Calculated properties

With PET-OMAD-S (machine-learned potential), we obtain for ordered In0.5Ga0.5P0.5As0.5 (space group Cm) (uniaxial [010] strain of +0.75%) an atomic volume of 24.0 Å^3/atom.
Calculations on tetragonal CaTiO3 (space group I4/mcm) (-2.4% biaxial strain in the (001) plane) with DFT (r2SCAN) yield an atomic volume of 10.9 Å^3/atom. In the lab, unstrained CaTiO3 (I4/mcm) shows a volume of 11.76 Å³/atom (298 K, diffraction).
With DFT (PBEsol), we obtain for ordered Ta0.5Nb0.5MoC (space group P3m1) an atomic volume of 13.0 Å^3/atom.
Calculations on W2ScCuO8 (space group C2/c) with PET-OMat-S (machine-learned potential) yield an atomic volume of 11.9 Å^3/atom.
With PET-OMat-S (machine-learned potential), we obtain for GaAsP2Se6 (space group P21) (+1% biaxial strain in the (100) plane) an atomic volume of 28.2 Å^3/atom.
With WC, we obtain for ordered Cd0.5Zn0.5S (space group P3m1) (+2% biaxial strain parallel to (0001)) an atomic volume of 22.4 Å^3/atom.
Calculations on 3R-WSe2 (space group R3m) (at 1 GPa) with PBE+D3(BJ) yield an atomic volume of 19.4 Å^3/atom. In the lab, WSe2 (P63/mmc) at ambient pressure shows a volume of 20.26 Å³/atom (diffraction).
Calculations on PtNi3GeSi3 (space group Pm) with DFT (LDA) yield an atomic volume of 12.7 Å^3/atom.
Calculations on AuLiSb (space group P4/nmm) with DFT (LDA) yield an atomic volume of 21.0 Å^3/atom.
Calculations on Zr2Hf2CN3 (space group R-3m) (-1.5% biaxial strain parallel to (0001)) with DFT (PBE) yield an atomic volume of 11.9 Å^3/atom.
With DFT (PBE), we obtain for rock-salt SrTe (space group Fm-3m) an atomic volume of 37.9 Å^3/atom.
Calculations on SnTiSe4 (space group P-3m1) with r²SCAN+rVV10 yield an atomic volume of 24.4 Å^3/atom.
With WC, we obtain for GaSrLiP2 (space group I-4m2) an atomic volume of 19.5 Å^3/atom.
With DFT (PBE), we obtain for InN (space group P-6m2) an atomic volume of 13.6 Å^3/atom. Measurements on InN (P63mc) find a volume of 15.39 Å³/atom (diffraction).
Calculations on Sn8AuPd (space group C222) with PET-MAD-S 1.6 (machine-learned potential) yield an atomic volume of 24.9 Å^3/atom.
Calculations on C15 Ir2La (uniaxial [110] strain of +1.2%) with DFT (PBE) yield an atomic volume of 19.4 Å^3/atom. Measurements on unstrained Ir2La (Fd-3m) find a volume of 18.92 Å³/atom (diffraction).
Calculations on ordered Ge0.5Sn0.5O2 (space group Pmn21) with SevenNet-l3i5 (machine-learned potential) yield an atomic volume of 11.2 Å^3/atom.
With DFT (PBEsol), we obtain for Zn3Ni3Ge2 (space group Pm) an atomic volume of 12.5 Å^3/atom.
Calculations on Se2MoO9 (space group Cmmm) with DFT (PBEsol) yield an atomic volume of 13.1 Å^3/atom.
With DFT (LDA), we obtain for Ge4S2SeTe (space group Pm) an atomic volume of 21.5 Å^3/atom.
Calculations on Mn12Tm2P7 (space group P-6) with DFT (PBE) yield an atomic volume of 12.7 Å^3/atom.
Calculations on nitratine (nitrate of soda) (space group R-3c) (uniaxial [11-20] strain of -1%) with DFT (r2SCAN) yield an atomic volume of 12.0 Å^3/atom. Experiment gives unstrained NaNO3 (R-3c) a volume of 12.28 Å³/atom (diffraction).
With DFT (r2SCAN), we obtain for SnZr2Pb3O9 (space group Cm) an atomic volume of 14.4 Å^3/atom.
With rev-vdW-DF2, we obtain for Ge2BiSb3S8 (space group Cm) an atomic volume of 23.6 Å^3/atom.
Calculations on corundum-type gallia (uniaxial [11-20] strain of -1.2%) with GFN1-xTB (tight binding) yield an atomic volume of 10.4 Å^3/atom. In experiments on unstrained Ga2O3 (C2/m), the volume is 10.44 Å³/atom (273 K, diffraction).
With DFT (r2SCAN), we obtain for Al3Co3MoTi (space group R-3m) an atomic volume of 13.5 Å^3/atom.
Calculations on SnZnTi4N2 (space group P-6m2) (+1% biaxial strain parallel to (0001)) with PET-OMAD-S (machine-learned potential) yield an atomic volume of 13.5 Å^3/atom.
Calculations on Cu4CaLi (space group Cmmm) (+1% biaxial strain parallel to (100)) with AM05 yield an atomic volume of 15.4 Å^3/atom.
Calculations on fluorite-type CuAl2 with DFT (PBE) yield an atomic volume of 16.2 Å^3/atom. Measurements on CuAl2 (I4/mcm) find a volume of 14.96 Å³/atom (diffraction).
Calculations on zinc-blende GaAs (space group F-43m) with bond-order (force field) yield an atomic volume of 22.7 Å^3/atom. As measured, it has a volume of 22.59 Å³/atom (diffraction).
With DFT (PBE), we obtain for ordered Hf0.5Zr0.25Ti0.25O2 (space group Pmm2) (+1% biaxial strain parallel to (001)) an atomic volume of 20.1 Å^3/atom.
With DFT (PBE), we obtain for Co3NiSi4 (space group R3) (+3% uniaxial strain along [1-100]) an atomic volume of 11.1 Å^3/atom.